{"compound": "Pt5Ni3Ge2Si6", "space_group": "#6", "system": "under uniaxial strain of -2.4% in the [100] direction", "method": "PBE", "average volume per atom [Å³/atom]": 14.5}
{"compound": "LaYSc2O6", "space_group": "Cm", "system": "+0.75% uniaxial strain along [100]", "method": "LDA", "average volume per atom [Å³/atom]": 12.8}
{"compound": "GaAl2Sb3", "space_group": "#119", "method": "PBE", "average volume per atom [Å³/atom]": 30.4}
{"compound": "YZnIn", "space_group": "#74", "system": "under uniaxial strain of -1.5% in the [010] direction", "method": "CHGNet 0.3.0 (machine-learned potential)", "average volume per atom [Å³/atom]": 22.4}
{"compound": "Sr2ZnOsO6", "space_group": "P4/mmm", "method": "PBE", "average volume per atom [Å³/atom]": 13.1}
{"compound": "YSc2N3", "space_group": "#164", "system": "-0.5% (0001) biaxial strain", "method": "PBEsol", "average volume per atom [Å³/atom]": 12.1}
{"compound": "CaMnBi2", "space_group": "#129", "system": "+1.2% (100) biaxial strain", "measured": "unstrained CaMnBi2 (P4/nmm): volume = 28.05 Å³/atom (diffraction)", "method": "MACE-MPA-0 (machine-learned potential)", "average volume per atom [Å³/atom]": 28.5}
{"compound": "C", "space_group": "#63", "measured": "C (Fd-3m): volume = 5.67 Å³/atom (diffraction)", "method": "r2SCAN", "average volume per atom [Å³/atom]": 6.1}
{"compound": "tetragonal AgI", "space_group": "P4/nmm", "system": "+1.5% biaxial strain in the (001) plane", "measured": "unstrained AgI (P6mm): volume = 34.45 Å³/atom (diffraction)", "method": "GFN1-xTB (tight binding)", "remark": "doubtful: it relaxed to a cell whose proportions differ from the given one's by over 8%", "average volume per atom [Å³/atom]": 31.7}
{"compound": "SnGe2O6", "space_group": "#15", "method": "PET-MAD-S 1.6 (machine-learned potential)", "average volume per atom [Å³/atom]": 13.2}
{"compound": "B2 RuTi", "space_group": "#221", "measured": "volume = 14.42 Å³/atom (diffraction)", "method": "r2SCAN", "average volume per atom [Å³/atom]": 14.4}
{"compound": "CsSrBr3", "space_group": "P1", "system": "at 2 GPa", "method": "PBE", "average volume per atom [Å³/atom]": 39.8}
{"compound": "B2 RbI", "system": "-1% (001) biaxial strain", "measured": "unstrained RbI (Fm-3m): volume = 49.47 Å³/atom (diffraction)", "method": "RPBE", "average volume per atom [Å³/atom]": 49.8}
{"compound": "CaZnO2", "space_group": "#156", "system": "-4.5% (11-20) biaxial strain", "method": "LDA", "average volume per atom [Å³/atom]": 13.6}
{"compound": "half-Heusler TiCoSb", "system": "under uniaxial strain of +1.2% in the [110] direction", "method": "LDA", "average volume per atom [Å³/atom]": 16.2}
{"compound": "In2AlAsSb2", "space_group": "#44", "system": "+1.2% (100) biaxial strain", "method": "r2SCAN", "average volume per atom [Å³/atom]": 31.2}